DFT results

Task: estimate the PET-OMAD-S+D3(BJ) (machine-learned potential) result for ordered MgS$_{0.5}$Se$_{0.5}$ (space group R-3m, no. 166) (biaxial ε$_{∥}$ = +0.5%, (0001) plane).
Answer: energy relative to the unstrained cell 0.430 meV/atom and mean in-plane stress, positive in tension 0.748 GPa

Q: What does DFT (PBEsol) give for Y3Ru2Au (space group P4/mmm) (+1.5% uniaxial strain along [100])?
A: The volume is 20 Å³ per atom.

Q: What does PET-OMat-S (machine-learned potential) give for Mn$_{3}$V$_{6}$Ti$_{2}$Hf (space group Immm, no. 71) (biaxial ε$_{∥}$ = -2.4%, (001) plane) (remark: without LO-TO splitting)?
A: The highest zone-center phonon frequency is 307 cm⁻¹.

Q: What does r2SCAN meta-GGA give for TiSnO4 (space group I-4m2)?
A: The formation energy is -2.6 eV per atom.

Task: estimate the DFT (PBEsol) result for InZr$_{2}$Mg (space group Cmmm, no. 65).
Answer: volume 21 Å³ per atom

Q: What does r2SCAN meta-GGA give for BaSiO3 (space group R-3m) (-1.5% uniaxial strain along [1-100])?
A: The volume is 12 Å³ per atom.

Task: estimate the HSE06 hybrid DFT result for GaCdZr$_{4}$ (space group I422, no. 97) (uniaxially strained by +1% along [110]).
Answer: lowest optical phonon at the zone centre (negative if imaginary) 98.68 cm⁻¹

Task: estimate the HISS result for ZnTeO$_{4}$ (space group P2/c, no. 13) (fixed ZnWO$_{4}$ cell).
Answer: computed band gap 4.2 eV

In experiments on unstrained HgO (Imm2), the volume is 16.13 Å³/atom (diffraction).
Q: What does rVV10 give for hexagonal mercuric oxide (uniaxially strained by +0.8% along [0001])?
A: The volume is 17 Å³ per atom.

As measured, Mg0.25Zn0.75O (alloy, wurtzite, P63mc) has a band gap of 3.8 eV (film, 300 K, optical absorption).
Q: What does v2-sregTM give for ordered Mg$_{0.25}$Zn$_{0.75}$O (space group I-42m, no. 121) (+1% [100] uniaxial strain, lateral dimensions fixed)?
A: The computed band gap is 1.3 eV.

Q: What does DFT-LDA give for ScNaCs$_{2}$H$_{6}$ (space group Fm-3m, no. 225)?
A: The mean electron effective mass is 0.78 electron masses.

Q: What does r2SCAN meta-GGA give for strontium hexafluorogermanate (space group Fm-3m, no. 225) (biaxial ε$_{∥}$ = +1.2%, (111) plane)?
A: The static dielectric constant is 4.

Q: What does PBEsol+D3(BJ) give for InCaO$_{2}$I (space group C2/m, no. 12) (remark: doubtful: it includes the strain energy of another functional's geometry)?
A: The formation energy is -2.1 eV per atom.

Task: estimate the r2SCAN meta-GGA result for PtSn3S7Se (space group R3m).
Answer: lowest optical phonon at the zone centre (negative if imaginary) 68.54 cm⁻¹, mean lattice thermal conductivity at 300 K 8.358 W/(m K), lattice thermal conductivity across the c axis at 300 K 7.229 W/(m K), lattice thermal conductivity along the c axis at 300 K 10.62 W/(m K) and mean lattice thermal conductivity at 300 K with a single isotope of each element 8.506 W/(m K)

Q: What does r2SCAN meta-GGA give for VAg (space group P4/nmm) (at 16 GPa) (remark: without LO-TO splitting)?
A: The highest zone-center phonon frequency is 299 cm⁻¹.

Task: estimate the PBE0-1/3 result for Al$_{6}$As$_{5}$Sb (space group P3m1, no. 156) (biaxial ε$_{∥}$ = +3%, (0001) plane).
Answer: computed band gap 2.6 eV

As measured, unstrained SnO2 (P42/mnm) has a volume of 11.91 Å³/atom (diffraction).
Task: estimate the PET-OMat-S (machine-learned potential) result for rutile tin dioxide (biaxial ε$_{∥}$ = +1.2%, (110) plane).
Answer: volume 13 Å³ per atom

Q: What does HSE06 hybrid DFT give for Zn$_{3}$Ir$_{2}$ (space group R-3m, no. 166)?
A: The formation energy is -0.1 eV per atom.

Task: estimate the DFT (PBEsol) result for CuAuZr$_{2}$ (space group P4/mmm, no. 123).
Answer: bulk modulus 141 GPa

Q: What does r2SCAN+rVV10 give for NiIrScMg (space group F-43m, no. 216)?
A: The volume is 15 Å³ per atom.

Q: What does r2SCAN+D4 give for Al$_{2}$Na$_{2}$OSe$_{3}$ (space group C2, no. 5)?
A: The lowest optical phonon at the zone centre (negative if imaginary) is 64.07 cm⁻¹, the mean electronic relative permittivity is 4.083 and the long-wavelength refractive index (mean over directions) is 2.021.

Experimentally, CaTe (Fm-3m) has a volume of 31.93 Å³/atom (diffraction).
Q: What does SG4 give for NaCl-type calcium telluride?
A: The volume is 31 Å³ per atom.

Q: What does r2SCAN+D3(BJ) give for SeTe$_{2}$ (space group P1, no. 1) (+1% equibiaxial strain in (001), other strain components zero)?
A: The lowest optical phonon at the zone centre (negative if imaginary) is 46.29 cm⁻¹.

Task: estimate the AM05 result for ZnCoSi (space group P2$_{1}$/m, no. 11).
Answer: volume 13 Å³ per atom